Calculated properties

Crystal & Symmetry & Case & Functional & Remark & Highest Γ-point phonon frequency [cm-1] & experiment \\
\hline
B$_{5}$AlAs$_{2}$Sb$_{4}$ & P3m1 & - & r2SCAN & without LO-TO splitting & 665 & - \\
F & R-3m & under 1 GPa & HSE06+D3 & without LO-TO splitting & 1104 & - \\
ZnBe$_{3}$Se$_{4}$ & P-43m & under 2.5 GPa & r2SCAN & without LO-TO splitting & 571 & - \\
Au4Ag2ZnCd & I4/mmm & +3% uniaxial strain along [110] & HSE06 & without LO-TO splitting & 152 & - \\
SnGe$_{4}$SSe$_{4}$ & R3m & uniaxial strain ∥ [0001]: -3% & SevenNet-l3i5 (machine-learned potential) & without LO-TO splitting & 250 & - \\
Pb$_{5}$Sn$_{3}$Rh$_{4}$ & P-43m & uniaxial strain ∥ [110]: -1.2% & SevenNet-l3i5 (machine-learned potential) & without LO-TO splitting & 126 & - \\
TaTiBa$_{2}$O$_{6}$ & Fm-3m & - & MACE-MPA-0 (machine-learned potential) & without LO-TO splitting & 625 & - \\
Cs2LiSbCl6 & Fm-3m & - & PBEsol & without LO-TO splitting & 271 & - \\
Pt$_{2}$NbSSe$_{5}$ & P3m1 & - & r2SCAN+rVV10 & without LO-TO splitting & 326 & - \\
PtFrF$_{6}$ & R-3m & ε$_{biax}$ = +2% in the (0001) plane, all other strains zero & r2SCAN & without LO-TO splitting & 627 & - \\
Cs3F2I & P-3m1 & - & r2SCAN & without LO-TO splitting & 189 & - \\
ZnMg$_{4}$S$_{3}$Se$_{2}$ & R3m & - & PBEsol & without LO-TO splitting & 393 & - \\
Sn$_{2}$NiRuNb$_{2}$ & I-42d & - & r2SCAN & without LO-TO splitting & 248 & - \\
hexagonal Sb$_{2}$Te & P-3m1 & uniaxial strain ∥ [1-100]: +0.8% & r2SCAN+D3(BJ) & without LO-TO splitting & 175 & Sb2Te (P-3m1): highest zone-centre phonon = 162 cm⁻¹ (film, Raman at room temperature) \\
ScBiSbInO6 & R3 & at 4 GPa & PBEsol & without LO-TO splitting & 658 & - \\
GaV$_{2}$C & R3m & - & r2SCAN & without LO-TO splitting & 696 & - \\